Computed values

At the DFT (PBE) level, the Ni$_{5}$Ag$_{2}$ (100) surface [C2/m] (5.1-Å-thick slab) shows an E$_{surf}$ of 1.42 J m-2.
According to SevenNet-0 (machine-learned potential), MgCd$_{2}$Zn$_{3}$O$_{6}$ [P31m] has a polycrystalline shear modulus in the Voigt-Reuss-Hill approximation of 32.01 GPa, an E$_{Hill}$ of 87.83 GPa, a frequency of the highest optical mode at Γ in the computed cell of 537.6 cm-1, an alloy formation enthalpy from the P3m1 parent compounds CdZnO$_{2}$ and MgZnO$_{2}$ of -4.740 meV per atom, a ν$_{H}$ of 0.372 and a polycrystalline P-wave velocity of 5.380 km s⁻¹.
According to DFT (PBE), v$_{\mathrm{S}}^{×}$ (next to 1 Cd and 3 Zn) in MgCdZn$_{2}$S$_{4}$ [P3m1] (periodic cell with 32 atoms) has a calculated widest gap in the density of states around E$_{F}$ of 1.577 eV and a calculated electronic gap between occupied and empty levels of 1.577 eV.
At the DFT (PBEsol) level, a neutral Cl interstitial in Cs2SnBrClI4 [I4mm] (36-atom cell) (remark: doubtful: the moment doesn't fit the electron count, so bands are partly filled on this k-mesh) shows a net spin magnetisation per cell of 0.557 μ_B and a largest local magnetic moment (spin contribution) of 0.070 μ_B.
At the DFT (PBEsol) level, the (110) surface of PtSn4 [Ccce] (8.4 Å film) shows a work function of 4.22 eV. As measured, PtSn4 (orthorhombic PtSn4, Ccce) has a work function of 4.7 eV (film, (010) face, photoemission secondary electron cut-off).
According to DFT (PBEsol), In$_{5}$P$_{4}$Sb [I-4m2] has a cell parameter a of 4.251 Å and a c-axis lattice parameter of 29.97 Å.
At the PET-MAD-S 1.6 (machine-learned potential) level, Al$_{\mathrm{Si}}$ (site 2 of 4) in GeSi$_{4}$C$_{5}$ [P3m1] (substituted fraction x = 1/16) shows an energy of substitution of 1.07 eV.
According to SevenNet-l3i5 (machine-learned potential), IrRuO$_{4}$ [Cmmm] has a polycrystalline shear modulus in the Voigt-Reuss-Hill approximation of 73.58 GPa, an E$_{Hill}$ of 201.4 GPa, a frequency of the highest optical mode at Γ in the computed cell of 627.8 cm-1, a ν$_{H}$ of 0.369, a polycrystalline P-wave velocity of 6.258 km s⁻¹ and a speed of sound (shear waves, polycrystal) of 2.855 km s⁻¹.
According to DFT (PBE), the strontium dihydride (311) surface [Fm-3m] (10.6-Å-thick slab) has a valence band maximum below the vacuum level of 3.91 eV.
At the DFT-LDA level, a sheet of InNbP2Br2 [Pm] (1 layer) shows a valence band maximum below the vacuum level of 6.04 eV.
At the r2SCAN+D3(BJ) level, a sheet of InGaS2 [P3m1] (2 layers) shows an EA of 4.55 eV.
At the PBE+D3(BJ) level, O$_{\mathrm{i}}^{×}$ in HfZrS$_{4}$ [P-3m1] (periodic cell with 36 atoms) shows a max. displacement of host atoms of 0.911 Å.
According to DFT (PBEsol), MgAl$_{2}$ [Cmcm] has a calculated band gap of 0.00 eV.
At the DFT (PBEsol) level, Al4In4Sb7As [Fmm2] shows an electron band mass of 0.04 m_e.
According to optB88-vdW, the lanthanum orthoniobate (001) surface [I4$_{1}$/a] (8.6-Å-thick slab) has an EA of 2.99 eV.
At the DFT (PBEsol) level, a (111) thin film of chromium metal (roughly 7 Å in thickness, outermost Cr sites occupied by V) shows a DOS within ~0.2 eV of E$_{F}$ of 1.066 states/eV per atom.